DFT results

As measured, YS (Fm-3m) has a volume of 20.65 Å³/atom (diffraction). PBEsol+SOC predicts that rock-salt YS has a V/N of 20.3 Å³/atom. MACE-MPA-0 (machine-learned potential) gives Sr4AgCu3 in Pmm2 a V/N of 29.8 Å³/atom. r2SCAN gives MgZnSSe in P63mc a V/N of 22.7 Å³/atom. In experiments on C14H4S12 (P-1), the volume is 15.67 Å³/atom (292 K, diffraction). r²SCAN+D3(BJ) predicts that C14H4S12 in P-1 has a V/N of 15.1 Å³/atom. r²SCAN+D3(BJ) gives SrSb4O6Br2 in I4/mmm (under biaxial strain of -1.5% in the (001) plane) a V/N of 17.6 Å³/atom. PBEsol predicts that La2RhPdB2N2 in C222 (remark: doubtful: it relaxed to a cell whose proportions differ from the given one's by over 8%) has a V/N of 13.9 Å³/atom. rev-vdW-DF2 gives FeGaI6 in Cm (P = 1 GPa) a V/N of 37.6 Å³/atom. HSE06 gives Nb5C4N in R-3m a V/N of 10.9 Å³/atom. HSE06 predicts that Ca2Rh in I4/mcm has a V/N of 26.0 Å³/atom. r2SCAN predicts that Na2SnMoN4 in I-4 has a V/N of 15.5 Å³/atom. MACE-MPA-0 (machine-learned potential) gives Zn2SeO in P-4m2 a V/N of 17.1 Å³/atom. EAM (force field) predicts that Fe6PtNi in Fm-3m (under biaxial strain of +2.25% in the (110) plane) has a V/N of 11.4 Å³/atom. PBEsol gives Ga4Al3NP6 in R3m a V/N of 18.8 Å³/atom. WC gives LiCrSe2 in P-3m1 a V/N of 17.9 Å³/atom. PET-OMat-S (machine-learned potential) predicts that Co2CuNi2Al5 in Amm2 has a V/N of 12.1 Å³/atom. PBEsol predicts that GeSc2S2Te2 in Imm2 has a V/N of 24.0 Å³/atom.